DFT results

Crystal  Symmetry  expt.  Functional  Cell volume per atom [Å³ per atom]
monoclinic ordered AlAs$_{0.5}$Sb$_{0.5}$  Cm  -  optB88-vdW  27
SnGe2  P-3m1  -  PET-OMat-S (machine-learned potential)  28
tetragonal AgAu  P4/mmm  -  DFT-PBEsol  17
tetragonal ordered RuGe$_{0.5}$Si$_{0.5}$  P4/mmm  -  DFT-PBEsol  13
Cs2SnI6  Fm-3m  volume = 43.67 Å³/atom (293 K, diffraction)  DFT-PBEsol  43
orthorhombic ZrSiO$_{4}$  Pmc2$_{1}$  ZrSiO4 (I41/amd): volume = 10.86 Å³/atom (diffraction)  rev-vdW-DF2  17
monoclinic Ni$_{7}$PtGeSi$_{3}$  Pm  -  PET-OMat-S (machine-learned potential)  12
trigonal Zn$_{3}$SSe$_{2}$  P3m1  -  PET-MAD-S 1.6+D3(BJ) (machine-learned potential)  21
sphalerite-type CdSe  -  CdSe (P63mc): volume = 28.05 Å³/atom (diffraction)  DFT-r2SCAN  29
NiFe  R-3m  NiFe (P4/mmm): volume = 11.49 Å³/atom (diffraction)  DFT-PBEsol  11
Mg2HfTiO6  P4/mmm  -  RPBE  13
monoclinic WMo$_{3}$SeTe$_{7}$  Pm  -  PBE+D3(BJ)  24
Co2PtNiAl4  Amm2  -  SevenNet-0 (machine-learned potential)  13
spinel CdAl$_{2}$S$_{4}$  -  CdAl2S4 (I-4): volume = 22.82 Å³/atom (diffraction)  PET-MAD-S 1.6 (machine-learned potential)  20
monoclinic Cd$_{4}$SeS$_{2}$Te  Pm  -  DFT-PBE  29
hexagonal NbMoN$_{2}$  P-6m2  -  DFT-PBEsol  10
Ba4TiFeTa2O12  I4/mmm  -  DFT-PBEsol  13
monoclinic ordered W$_{0.5}$Mo$_{0.5}$Te$_{2}$  C2/m  -  rev-vdW-DF2  25
cubic AlB$_{3}$N$_{4}$  P-43m  -  DFT-PBE  7
rhombohedral Mg$_{2}$InGa$_{3}$O$_{8}$  R-3m  -  DFT-PBEsol  11
monoclinic Y$_{2}$Bi$_{2}$Se$_{3}$Te$_{3}$  Cm  -  MACE-MPA-0+D3(BJ) (machine-learned potential)  31
L10 NiCu  P4/mmm  -  MEAM (force field)  11
SiGe  Pmma  -  PET-OMat-S (machine-learned potential)  22
trigonal ScHfZr$_{3}$AlN$_{2}$  P3m1  -  SevenNet-l3i5 (machine-learned potential)  17
Ta3NbC4  Pm-3m  -  PET-OMAD-S (machine-learned potential)  11
Li3InCo2O6  C2/m  -  PET-OMat-S (machine-learned potential)  9
tetragonal TiFeSb$_{4}$  I422  -  SevenNet-l3i5 (machine-learned potential)  20
trigonal LaLuY$_{2}$O$_{6}$  P3m1  -  SevenNet-0 (machine-learned potential)  14
orthorhombic KLaSi$_{2}$O$_{6}$  Pmn2$_{1}$  -  SevenNet-0 (machine-learned potential)  17
rhombohedral Zn$_{2}$Sc$_{3}$GaO$_{8}$  R-3m  -  MACE-MPA-0+D3(BJ) (machine-learned potential)  12
tetragonal Na$_{2}$Ag$_{2}$SeTe  P4mm  -  DFT-PBEsol  23
Cu3Al  Pmmn  -  DFT-PBE  12